Calculations on Au7Cu (Fm-3m, no. 225) with DFT (PBEsol) yield a Poisson's ratio (Hill average) of 0.425, a longitudinal speed of sound in a polycrystal of 3.382 km/s, a transverse speed of sound in a polycrystal of 1.223 km/s and an elastic Debye temperature of 162.7 K.
With DFT-LDA, we obtain for CaAgSb (P63mc, no. 186) a formation energy of -0.8 eV per atom.
Calculations on RbICl2 (R-3m, no. 166) with DFT (PBEsol) yield a formation energy of -1.2 eV per atom. Experimentally, RbICl2 (Pnma) has a formation enthalpy of -491.3 kJ/mol (powder, reaction calorimetry with aqueous silver nitrate).
With DFT (PBEsol), we obtain for Cu3As (P6322, no. 182) a formation energy of 0.2 eV per atom. In the lab, Cu3As (phase not stated) shows a formation enthalpy of -2.8 kcal/mol (298 K).
Calculations on KB3S5 (P1) (+2.4% uniaxial strain along [010]) with HSE06 hybrid DFT yield a calculated band gap of 3.6 eV.
With HSE06 hybrid DFT, we obtain for CoBiS (Pmn21, no. 31) (+0.75% (010) biaxial strain) a lowest optical phonon at the zone centre (negative if imaginary) of 89.67 cm⁻¹.
Calculations on Mg2AgAlTe4 (I-42m, no. 121) with PBEsol+D3(BJ) yield a calculated smallest direct gap of 1.574 eV.
With DFT (PBEsol), we obtain for BaPdTe2 (I-4m2, no. 119) a density of states within about 0.2 eV of the Fermi level of 0.417 states/eV per atom, a mean Fermi velocity of 4.688 10⁵ m/s, a shear modulus (Hill average) of 20.97 GPa, a Young's modulus (Hill average) of 55.90 GPa, an elastic constant C11 of 87.88 GPa and an elastic constant C12 of 37.11 GPa.